Calculated properties

With DFT-PBEsol, we obtain for Ru [Fm-3m] a speed of sound (longitudinal, polycrystalline) of 7.043 km s⁻¹, a speed of sound (shear waves, polycrystal) of 4.074 km s⁻¹ and a θD from the mean sound velocity of 567.3 K. Experimentally, Ru (A3, P63/mmc) has a Debye temperature of 580 K. Experimentally, Ru (P63/mmc) has a longitudinal speed of sound of 6.534 km/s (298 K). Experimentally, Ru (hcp, P63/mmc) has a transverse speed of sound of 3740 m/s.

With MACE-MPA-0 (machine-learned potential), we obtain for Cu3Au-type SnNi3 a speed of sound (longitudinal, polycrystalline) of 5.413 km s⁻¹, a speed of sound (shear waves, polycrystal) of 2.926 km s⁻¹ and a θD from the mean sound velocity of 414.6 K.

With PET-OMat-S (machine-learned potential), we obtain for NbRu2 [Fd-3m] a speed of sound (longitudinal, polycrystalline) of 5.889 km s⁻¹, a speed of sound (shear waves, polycrystal) of 2.836 km s⁻¹ and a θD from the mean sound velocity of 379.0 K.

With EAM (force field), we obtain for NiAg3 [Pm-3m] a speed of sound (longitudinal, polycrystalline) of 4.154 km s⁻¹, a speed of sound (shear waves, polycrystal) of 2.019 km s⁻¹ and a θD from the mean sound velocity of 268.8 K.

Calculations on LiPdSn2 [Fm-3m] with MACE-MPA-0 (machine-learned potential) yield a speed of sound (longitudinal, polycrystalline) of 3.377 km s⁻¹, a speed of sound (shear waves, polycrystal) of 1.321 km s⁻¹ and a θD from the mean sound velocity of 164.8 K.

Calculations on B2 CoAl [Pm-3m] (on the lattice of CoFe) with EAM (force field) yield a speed of sound (longitudinal, polycrystalline) of 7.586 km s⁻¹, a speed of sound (shear waves, polycrystal) of 3.363 km s⁻¹ and a θD from the mean sound velocity of 502.4 K. When unstrained CoAl (Pm-3m) is measured, the Debye temperature is 630 K (calorimetric, adiabatic low-temperature calorimetry).

With SevenNet-0 (machine-learned potential), we obtain for rock-salt MoC a speed of sound (longitudinal, polycrystalline) of 6.886 km s⁻¹, a speed of sound (shear waves, polycrystal) of 2.085 km s⁻¹ and a θD from the mean sound velocity of 323.1 K. As measured, MoC (phase not stated) has a Debye temperature of 620 K.

Calculations on half-Heusler ScPtSb [F-43m] with PET-OMat-S (machine-learned potential) yield a speed of sound (longitudinal, polycrystalline) of 4.387 km s⁻¹, a speed of sound (shear waves, polycrystal) of 2.367 km s⁻¹ and a θD from the mean sound velocity of 281.8 K.

With SevenNet-l3i5 (machine-learned potential), we obtain for MnGa2O4 [Fd-3m] (remark: not the ground state) a speed of sound (longitudinal, polycrystalline) of 6.554 km s⁻¹, a speed of sound (shear waves, polycrystal) of 3.038 km s⁻¹ and a θD from the mean sound velocity of 454.2 K.

Calculations on NiCu2 [Fm-3m] with MACE-MPA-0 (machine-learned potential) yield a speed of sound (longitudinal, polycrystalline) of 3.821 km s⁻¹, a speed of sound (shear waves, polycrystal) of 0.946 km s⁻¹ and a θD from the mean sound velocity of 133.2 K.

Calculations on rock-salt HoN with PET-OMat-S (machine-learned potential) yield a speed of sound (longitudinal, polycrystalline) of 5.672 km s⁻¹, a speed of sound (shear waves, polycrystal) of 3.516 km s⁻¹ and a θD from the mean sound velocity of 473.4 K.

With SevenNet-l3i5 (machine-learned potential), we obtain for Ta3Nb [Fm-3m] a speed of sound (longitudinal, polycrystalline) of 3.845 km s⁻¹, a speed of sound (shear waves, polycrystal) of 1.073 km s⁻¹ and a θD from the mean sound velocity of 138.2 K. As measured, Nb0.25Ta0.75 (alloy, Im-3m) has a Debye temperature of 260 K.

With SevenNet-l3i5 (machine-learned potential), we obtain for ceria (CeO2) [Fm-3m] a speed of sound (longitudinal, polycrystalline) of 6.097 km s⁻¹, a speed of sound (shear waves, polycrystal) of 3.080 km s⁻¹ and a θD from the mean sound velocity of 430.7 K. Experiment gives it a longitudinal speed of sound of 6.357 km/s (cubic fluorite, ceramic, ultrasonic time of flight in Paris-Edinburgh press), a transverse speed of sound of 3.39 km/s (cubic fluorite, ceramic, ultrasonic time of flight in Paris-Edinburgh press) and a Debye temperature of 455 K (polycrystal, calorimetric, T^3 term of the heat capacity below 10 K).

Calculations on NbRh3 [Pm-3m] with PET-OMat-S (machine-learned potential) yield a speed of sound (longitudinal, polycrystalline) of 6.117 km s⁻¹, a speed of sound (shear waves, polycrystal) of 3.476 km s⁻¹ and a θD from the mean sound velocity of 468.4 K.

Calculations on MoRuSi [F-43m] with DFT-PBE yield a speed of sound (longitudinal, polycrystalline) of 6.403 km s⁻¹, a speed of sound (shear waves, polycrystal) of 3.149 km s⁻¹ and a θD from the mean sound velocity of 415.2 K.

Calculations on NbNiSi [F-43m] with PET-OMat-S (machine-learned potential) yield a speed of sound (longitudinal, polycrystalline) of 6.291 km s⁻¹, a speed of sound (shear waves, polycrystal) of 2.976 km s⁻¹ and a θD from the mean sound velocity of 402.3 K.

With PET-OMat-S (machine-learned potential), we obtain for NaCl-type SrTe a speed of sound (longitudinal, polycrystalline) of 3.588 km s⁻¹, a speed of sound (shear waves, polycrystal) of 2.072 km s⁻¹ and a θD from the mean sound velocity of 203.6 K.

Calculations on L12 PdCo3 with EAM (force field) yield a speed of sound (longitudinal, polycrystalline) of 5.134 km s⁻¹, a speed of sound (shear waves, polycrystal) of 2.474 km s⁻¹ and a θD from the mean sound velocity of 359.0 K.

With DFT (LDA), we obtain for rock-salt ScN [Fm-3m] a speed of sound (longitudinal, polycrystalline) of 9.976 km s⁻¹, a speed of sound (shear waves, polycrystal) of 6.172 km s⁻¹ and a θD from the mean sound velocity of 914.7 K. Measurements on ScN (Fm-3m) find a Debye temperature of 721 K.

Calculations on Ba2TiRuO6 [Fm-3m] with SevenNet-l3i5 (machine-learned potential) yield a speed of sound (longitudinal, polycrystalline) of 6.454 km s⁻¹, a speed of sound (shear waves, polycrystal) of 3.601 km s⁻¹ and a θD from the mean sound velocity of 504.6 K.

Calculations on Cs2HgTe [Fm-3m] with PET-OMAD-S+D3(BJ) (machine-learned potential) yield a speed of sound (longitudinal, polycrystalline) of 2.112 km s⁻¹, a speed of sound (shear waves, polycrystal) of 1.112 km s⁻¹ and a θD from the mean sound velocity of 109.3 K.

With MACE-MPA-0 (machine-learned potential), we obtain for inverse perovskite Ca3PbO a speed of sound (longitudinal, polycrystalline) of 4.706 km s⁻¹, a speed of sound (shear waves, polycrystal) of 2.881 km s⁻¹ and a θD from the mean sound velocity of 330.1 K.

Calculations on Eu2HgAl [Fm-3m] with PET-OMat-S (machine-learned potential) yield a speed of sound (longitudinal, polycrystalline) of 2.816 km s⁻¹, a speed of sound (shear waves, polycrystal) of 1.620 km s⁻¹ and a θD from the mean sound velocity of 175.1 K.

Calculations on Ag [Fm-3m] with EAM (force field) yield a speed of sound (longitudinal, polycrystalline) of 3.707 km s⁻¹, a speed of sound (shear waves, polycrystal) of 1.689 km s⁻¹ and a θD from the mean sound velocity of 220.0 K. Experimentally, Ag (Fm-3m) has a longitudinal speed of sound of 3.65 km/s (polycrystal, 295 K), a transverse speed of sound of 1610 m/s (298 K) and a Debye temperature of 215 K (fcc).